Calculated properties

Q: What does rVV10 give for Pd5Al3 in Cmmm, no. 65?
A: The DOS within ~0.2 eV of E_F is 0.383 states/eV per atom.

Task: estimate the PBEsol result for Nb2N in R-3m, no. 166 (pressure: 8 GPa).
Answer: DOS within ~0.2 eV of E_F 0.670 states/eV per atom and Fermi velocity averaged over the Fermi surface 4.423 10⁵ m/s

Task: estimate the PET-MAD-S 1.6 (machine-learned potential) result for GaN in P42/mnm, no. 136.
Answer: atomic volume 12 A^3/atom
In the lab, GaN (P63mc) shows a volume of 11.52 Å³/atom (diffraction).

Task: estimate the PBEsol result for Ga4AlP2As3 in R3m, no. 160 (+1.5% equibiaxial strain in (0001)).
Answer: computed smallest valence-to-conduction band gap at the same k-point 0.829 eV

Task: estimate the PBEsol result for ordered WGe0.2Si0.8 in P4/mmm, no. 123 (remark: without LO-TO splitting).
Answer: highest phonon wavenumber at q = 0 (without LO–TO splitting) 287 cm⁻¹

Task: estimate the r2SCAN result for Li2Zn3 in P-3m1, no. 164.
Answer: calculated density 4.439 g/cm^3, average distance from each atom to its closest neighbor 2.540 Å, unit-cell edge length a 4.186 Å, c 5.177 Å and average of the 11 shortest interatomic distances from the Li site 2.671 Å

Q: What does HLE16 give for K2SrSnS4 in I-42m?
A: The average electronic part of the relative permittivity is 3.584, the orientationally averaged refractive index in the long-wavelength limit is 1.893 and the double refraction (n_e − n_o) is 0.103.

Task: estimate the TM result for Ta2AuZn in Cmm2, no. 35.
Answer: computed E_g 0.0 eV

Task: estimate the HSE06 result for B2 PdCu in Pm-3m, no. 221.
Answer: DOS within ~0.2 eV of E_F 0.195 states/eV per atom and Fermi velocity averaged over the Fermi surface 10.44 10⁵ m/s

Task: estimate the PET-OMat-S (machine-learned potential) result for InGa4As5 in R3m.
Answer: formation enthalpy -0.3 eV per atom

Q: What does HSE06 give for NaSbSe2 in R-3m, no. 166?
A: The atomic volume is 26 A^3/atom.

Q: What does HSE06 give for Al2S3 in Pbcn, no. 60 (in the unit cell of Ga2S3)?
A: The average distance from each atom to its closest neighbor is 2.388 Å and the average of the 6 shortest interatomic distances from the Al site is 2.467 Å.

Q: What does LDA give for Y3Zr in Pm-3m, no. 221?
A: The DOS within ~0.2 eV of E_F is 1.220 states/eV per atom and the Fermi velocity averaged over the Fermi surface is 3.352 10⁵ m/s.

Task: estimate the LDA result for MgCdSSe in P3m1, no. 156 (-0.5% equibiaxial strain in (0001)).
Answer: atomic volume 24 A^3/atom

Task: estimate the HSE06 result for BaLaZn2Si2 in P-3m1, no. 164 (-2% equibiaxial strain in (0001)).
Answer: frequency of the lowest Γ-point optical mode (negative values denote imaginary frequencies) 74.15 cm⁻¹

Q: What does HSE06 give for MgHg2Zn3S6 in P3m1, no. 156 (pressure: 0.5 GPa)?
A: The unit-cell edge length a is 3.961 Å, the c is 19.58 Å, the calculated density is 5.080 g/cm^3, the average distance from each atom to its closest neighbor is 2.395 Å, the shortest center-to-vertex distance in the S coordination polyhedron is 2.339 Å and the longest S bond length in the first coordination shell is 2.527 Å.